r2SCAN+rVV10 predicts that ordered CaHf0.75Ti0.25O3 (#107) has a total magnetic moment per atom of 0.00 Bohr magnetons per atom. r2SCAN meta-GGA predicts that CoMnSi2 (#4) has a K0 of 207 GPa. r2SCAN meta-GGA gives ordered Sr0.5Ca0.5Zn (#26) a mass density of 3.71 g/cc, an energy relative to the most stable decomposition products of 19 meV/atom, an E_coh of 1.92 eV/atom and a Fermi-level density of states of 0.71 per eV per atom. r2SCAN meta-GGA predicts that a CuKS3Zr(010) slab (#63) has a valence band maximum below the vacuum level of 2.13 eV. r2SCAN meta-GGA gives Ag2GeO3 (#19) an ε_elec from r2SCAN of 5.43. r2SCAN meta-GGA predicts that Ag2SeO4 (Fddd) (gap: HSE06, wavelength: 589, thickness: 500) has a calculated Kane energy EP of the lowest direct interband transition of 0.00 eV. r2SCAN meta-GGA gives Nb5Se4 (#87) a total magnetic moment per atom of 0.00 Bohr magnetons per atom. r2SCAN meta-GGA gives ordered SrIn0.5Al1.5 (#8) a shear modulus μ of 34 GPa and a Young's modulus (Y) of 81 GPa. r2SCAN meta-GGA predicts that CGaHfTa (#164) has a calculated band gap of 0.00 eV. r2SCAN+U+rVV10 gives MnO6Sn2 (#60) a shear modulus μ of 104 GPa and a Young's modulus (Y) of 268 GPa. r2SCAN meta-GGA gives a GaGeHf(021) slab (#63) a surface formation energy of 1.39 J m⁻². the study of adsorption in BEEF-vdW (on RPBE's structures) gives a CuMoTi2(110) slab (#225) (slab: large) a σ(E_ads) of CO from the BEEF-vdW ensemble of 0.20 eV. r2SCAN meta-GGA gives IrO5V (#15) a shear modulus μ of 47 GPa and a Young's modulus (Y) of 113 GPa. r2SCAN meta-GGA predicts that Pr3RuSi3 (#12) has a mass density of 6.31 g/cc, an energy relative to the most stable decomposition products of 19 meV/atom and a Fermi-level density of states of 0.38 per eV per atom. the study of doping limits (r2SCAN, against HSE06's band edges) gives chalcopyrite As2MgSi an n-type pinning energy below the CBM of 0.07 eV and a p-type doping limit above the VBM of 0.02 eV. r2SCAN meta-GGA gives MnGa2Se4 (I-4) a lowest energy change on exchanging the positions of two dissimilar atoms of 0.36 eV. r2SCAN meta-GGA gives CoPZr (#62) an elongation of the equilibrium crystal habit of 1.03, a Wulff shape flatness of 1.07, a fraction of the Wulff shape covered by the predominant {hkl} family of 31 %, a mean surface energy of the equilibrium morphology of 2.074 J m⁻², a ΔEf (5 nm particle) of -0.914 eV/atom and a sphericity of the Wulff shape of 0.94. r2SCAN+rVV10 gives Al2CTe (#122) a total magnetic moment per atom of 0.00 Bohr magnetons per atom. r2SCAN meta-GGA gives the boron interstitial in Cu2InPd8 (#12) an Eb of one added B atom of 0.79 eV, a relaxation volume Ω_rel of an interstitial boron atom of 9.3 Å^3 and a B-induced change in net cell magnetic moment (one atom added) of 0.00 μB. r2SCAN meta-GGA gives the (0001) surface of ThAl3 (P63/mmc) a workfunction of 3.83 eV. vdW-DF3-opt2 gives SnTe (Pnma) a heat of formation of -0.27 eV/atom. As measured, SnTe (Fm-3m) has a formation enthalpy of -60.67 kJ/mol (298 K, mass spectrometry of the vapour). optB88-vdW gives Td-IrTaTe4 a heat of formation of -0.34 eV/atom. r2SCAN meta-GGA predicts that Heusler Fe2GaTi has a total magnetic moment per atom of 0.92 Bohr magnetons per atom. r2SCAN, from the Fermi surface gives Rh3Ti4 (#148) a ⟨ħω_p⟩ of 2.88 eV. HSE06 hybrid DFT gives spinel Ga2O4Zn a calculated smallest valence-to-conduction band separation at the same k-point of 4.61 eV. r2SCAN meta-GGA predicts that Si3Zr2 (#69) has a mass density of 5.16 g/cc, an energy relative to the most stable decomposition products of 43 meV/atom, an E_coh of 5.82 eV/atom and a Fermi-level density of states of 0.15 per eV per atom. r2SCAN meta-GGA predicts that a brownmillerite In2O5Sr2(011) slab (#46) has a surface formation energy of 1.19 J m⁻². r2SCANh predicts that CaPd2Si2 (#139) has a mass density of 5.93 g/cc and an energy relative to the most stable decomposition products of -28 meV/atom. OFR2 predicts that TiPdGe (Pnma) has a calculated band gap of 0.00 eV. r2SCAN meta-GGA predicts that LiZr31Ga16 (Fmm2) has a mass density of 6.72 g/cc, an energy relative to the most stable decomposition products of 33 meV/atom, an E_coh of 5.14 eV/atom and a Fermi-level density of states of 0.84 per eV per atom. r2SCAN+rVV10 predicts that N3Ti4 (#186) (remark: the magnetic order is undecided) has a largest local moment of 0.21 μB, a magnetisation μ0M of 0.10 T, an abs(P(EF)) of 26 % and a ferromagnetic stabilization energy relative to the lowest competing magnetic order of 1 meV per magnetic atom. r2SCAN meta-GGA gives the (0001) surface of PbCu3S4 (P3m1) (slab: large) a ΔE_H* (r2SCAN) of 0.19 eV.